Crystal & Space group & System & Method & Remark & Highest phonon wavenumber at q = 0 (without LO–TO splitting) [cm⁻¹] & observed \\
\hline
In5N2AsSb2 & R3m & - & r²SCAN & without LO-TO splitting & 509 & - \\
Au3Sn2Pb & R32 & - & PET-OMat-S (machine-learned potential) & without LO-TO splitting & 147 & - \\
H2P2ZrO6 & P-3m1 & - & rVV10 & without LO-TO splitting & 2457 & - \\
MoVS2Se2 & P3m1 & external pressure of 2 GPa & r2SCAN+D3(BJ) & without LO-TO splitting & 443 & - \\
CaMgCu & I4mm & - & HSE & without LO-TO splitting & 240 & - \\
K2TlAsCl6 & R3 & - & HSE & doubtful: the cell may not be fully relaxed; without LO-TO splitting & 259 & - \\
MoSi2-type Au2Al & I4/mmm & +0.5% biaxial strain in the (001) plane & PBEsol+SOC & without LO-TO splitting & 197 & - \\
TaWRu4Ag2 & C2/m & - & GGA-PBEsol & without LO-TO splitting & 256 & - \\
TiTe3 & Cmcm & - & LDA & without LO-TO splitting & 258 & - \\
TaW2MoAs4 & Amm2 & - & PET-MAD-S 1.6 (machine-learned potential) & without LO-TO splitting & 277 & - \\
CsAuMgTe2 & Cmme & - & GGA-PBEsol & without LO-TO splitting & 282 & - \\
hexagonal CdTe & - & [11-20]–[1-100] shear strain: +4.5% & PET-OMat-S (machine-learned potential) & without LO-TO splitting & 135 & unstrained CdTe (F-43m): highest zone-centre phonon 141 cm⁻¹ (Raman scattering) \\
NbInO2 & R-3m & - & vdW-DF-C09 & without LO-TO splitting & 512 & - \\
NbTiSi2 & Amm2 & - & HSE & without LO-TO splitting & 464 & - \\
Nb3W5 & I-4m2 & - & GGA-PBEsol & without LO-TO splitting & 262 & - \\
Ba2AuCu & P4/mmm & - & PET-MAD-S 1.6 (machine-learned potential) & without LO-TO splitting & 115 & - \\
Al3PAs2 & Imm2 & biaxially strained by -3% in the (001) plane & r²SCAN & without LO-TO splitting & 439 & - \\
C40 VSi2 & - & [11-20]–[1-100] shear strain: +2.25% & HSE12s & without LO-TO splitting & 462 & - \\
NaGeO6I & P312 & biaxially strained by -2% in the (0001) plane & PET-OMat-S (machine-learned potential) & without LO-TO splitting & 689 & - \\
ordered Sc0.5Al0.5N & R-3m & -1.6% axial strain in the [11-20] direction & r²SCAN & without LO-TO splitting & 710 & - \\
PNO2F6 & C2/m & external pressure of 2 GPa & HSE06+D3 & without LO-TO splitting & 2600 & - \\
ZrAuIn & F-43m & - & r²SCAN & without LO-TO splitting & 175 & - \\
ordered CdSe0.5Te0.5 & P3m1 & - & PBE0+SOC & without LO-TO splitting & 173 & - \\
In6P5As & Pmm2 & - & GFN1-xTB (tight binding) & without LO-TO splitting & 348 & - \\
Pt2Al & Cmc2_1 & - & EAM (force field) & doubtful: it relaxed to a cell whose proportions differ from the given one's by over 8%; without LO-TO splitting & 288 & - \\
alpha-SnS & - & - & HSE & without LO-TO splitting & 299 & - \\
HfTaMo2 & P4/mmm & - & HSE & without LO-TO splitting & 210 & - \\
Cd2Hg3S3Se2 & Imm2 & - & PET-OMat-S (machine-learned potential) & without LO-TO splitting & 247 & - \\
Au3BiTe4 & C2/m & - & PET-OMAD-S (machine-learned potential) & without LO-TO splitting & 164 & - \\
MnSi2 & P6422 & - & r²SCAN & without LO-TO splitting & 477 & - \\
Ba2SrO3 & Immm & - & r²SCAN & without LO-TO splitting & 329 & - \\
TiCrRu5Ir & Amm2 & external pressure of 8 GPa & PET-OMat-S (machine-learned potential) & without LO-TO splitting & 245 & - \\